## TiS3 (titanium trisulfide) (P21/m)
revPBE results
remark: without LO-TO splitting
highest zone-center phonon frequency: 550 cm-1
expt.: highest zone-centre phonon 559 cm⁻¹ (Ag diatomic S-S stretch, Raman)

## CaPtO3 (Cmcm)
SCAN results
bulk modulus: 175 GPa

## Co3S4 (tricobalt tetrasulfide) (Fd-3m)
DFT-LDA results
net magnetic moment: 0.0 μB/atom

## IrSi3 (iridium trisilicide) (P63mc)
DFT (PBEsol) results
net magnetic moment: 0.0 μB/atom

## chalcopyrite AIS
HSE06 hybrid DFT results
lattice constant a: 5.908 Å
lattice constant c: 11.376 Å
expt.: a = 5.828, c = 11.19 Å (chalcopyrite, L.T., 298 K)

## trippkeite (copper(II) metaarsenite)
HSEsol results
volume: 15 Å³/atom
expt.: volume 14.65 Å³/atom (diffraction)

## h-yttrium indium oxide
HSEsol results
computed least direct gap: 3.92 eV

## defect chalcopyrite mercury gallium selenide, structure relaxed with r2SCAN+rVV10
LC-ωPBE results
computed band gap: 6.3 eV
expt.: band gap 1.95 eV (300 K, unpolarized, optical absorption)

## Eu3In2P4 (Pnnm)
vdW-DF3-opt2 results
formation energy: -0.9 eV/atom

## Re2Al (I4/mmm)
rVV10 results
volume: 15 Å³/atom

## CsGdCdSe3 (Cmcm)
BEEF-vdW results
formation energy: -1.4 eV/atom

## GdAg2 (I4/mmm)
DFT (PBEsol) results
lattice constant a: 3.697 Å
lattice constant c: 9.225 Å
expt.: a = 3.728, c = 9.296 Å (MoSi2 type, X-ray diffraction)